In experiments on unstrained TaPd3 (I4/mmm), the volume is 15.01 Å³/atom (diffraction).
Q: What does revTPSS give for D022 TaPd₃ (space group #139) (+3% biaxial strain parallel to (001))?
A: The V/N is 15 Å³ per atom.

Task: estimate the DFT-PBEsol result for ordered AlP₀.₂₅As₀.₇₅ (space group #25).
Answer: B_0 76 GPa

Q: What does TPSS give for YNiSb (space group #194) (in the YNiAs lattice)?
A: The magnetization M is 0.0 μB/atom.

Q: What does DFT-PBEsol give for Ba₂IrZnO₆ (space group #225) (-1% biaxial strain parallel to (001)) (remark: not the ground state; doubtful: two programs disagree under PBEsol)?
A: The electronic density of states near the Fermi level (within about 0.2 eV) is 0.387 states/eV per atom and the spin polarization ratio near the Fermi energy is 33.47 %.

Task: estimate the r2SCAN+SOC result for LaRh₂Li₄ (space group #139).
Answer: electronic density of states near the Fermi level (within about 0.2 eV) 0.788 states/eV per atom

Task: estimate the DFT-PBEsol result for Mg₂CdHg₄Te₇ (space group #160).
Answer: G_VRH 13.03 GPa, Young's modulus (Voigt–Reuss–Hill average) 35.26 GPa, elastic stiffness constant C11 62.34 GPa, elastic stiffness constant C12 32.11 GPa, elastic stiffness constant C13 26.88 GPa and elastic stiffness constant C33 62.78 GPa

Task: estimate the MACE-MPA-0 (machine-learned potential) result for VRuIrGa (space group #216) (P = 1.5 GPa).
Answer: V/N 14 Å³ per atom

Task: estimate the r2SCAN+rVV10 result for WMoRuNi (space group P-1).
Answer: V/N 14 Å³ per atom